Simulation summary

LDA+U predicts that VO2 (Pnma) has a largest spin moment on one atom of 1.068 μB.
LDA gives MnIrBr6 (C2/c) a net magnetic moment of 0.50 μB/atom.
SCAN gives the (110) surface of rock-salt PbSe (Fm-3m) (15.4 Å film) (remark: doubtful: it includes the strain energy of another functional's geometry) a surface energy of 0.46 J/m2.
PBEsol gives a Br substitutional on Te in InTe (I4/mcm, no. 140) (1/16 substitution) a mean distance from the doped site to its 2 nearest neighbours of 2.822 Å and a change in volume per atom of -0.263 %.
WC predicts that P substituting for Te in Ge4TeSe3 (R3m) (1 in 4) (remark: doubtful: it includes the strain energy of another functional's geometry) has a substitution energy of 0.42 eV.
r2SCAN gives Sn3SiC4 (P-43m, no. 215) a hole mass (harmonic mean over directions) of 0.491 m_e, a shear modulus (Hill average) of 108.8 GPa, a Young's modulus (Hill average) of 265.2 GPa, an elastic constant C11 of 254.5 GPa, an elastic constant C12 of 108.4 GPa and an elastic constant C44 of 142.2 GPa.
RPBE gives neutral interstitial N in AlMg2B6 (P6/mmm, no. 191) (supercell size: 36 atoms, reference: pure elements) (remark: doubtful: it includes the strain energy of another functional's geometry) a formation energy of 2.17 eV.
PBE predicts that the (110) surface of RuIr (P4/mmm) (11.4 Å film) has a work function of 5.24 eV.
PBE gives an Al substitutional on Ge in GeSiO4 (C222_1, no. 20) (1/4 substitution) a net spin moment of the cell of 1 μB and a largest spin moment on one atom of 0.191 μB.
HSE06 gives In2Al3Sb5 (Cm) a computed widest gap near the Fermi level of 1.035 eV and a computed gap between filled and empty levels of 1.035 eV.
PBEsol gives BaSrTiHfO6 (I-4) a density of 6.979 g/cm³, a mean distance to the nearest neighbour of 2.130 Å, a lattice constant a of 5.681 Å, a lattice constant c of 8.071 Å, a mean distance from Sr to its 12 nearest neighbours of 2.846 Å and a mean distance from Ba to its 12 nearest neighbours of 2.848 Å.
PBEsol gives the (100) facet of monoclinic Ga2O3 (17.9 Å thin film) an electron affinity of 4.87 eV. Experiment gives it an electron affinity of 4 eV (single crystal, (100) face, photoemission spectroscopy).
PBEsol predicts that ZrHfN (Pmn2_1, no. 31) has an elastic Debye temperature of 407.9 K.
PBEsol gives a (111)-oriented slab of CaCl2 (thickness ~8 Å, I replacing the outermost Cl atoms) a mean distance to the nearest neighbour of 2.963 Å, a height between the outermost atoms of 7.130 Å and a distance from a replaced site to the nearest atom of the rest of the film of 3.178 Å.
PBE gives GaIn2As2Sb (P3m1, no. 156) a formation energy of -0.17 eV/atom.
PBE predicts that Mo2NbTi (Imm2, no. 44) has a density of states within about 0.2 eV of the Fermi level of 0.884 states/eV per atom, a mean Fermi velocity of 4.145 10⁵ m/s, a shear modulus (Hill average) of 66.11 GPa, a Young's modulus (Hill average) of 177.8 GPa, a Poisson's ratio (Hill average) of 0.345 and a longitudinal speed of sound in a polycrystal of 5.765 km/s.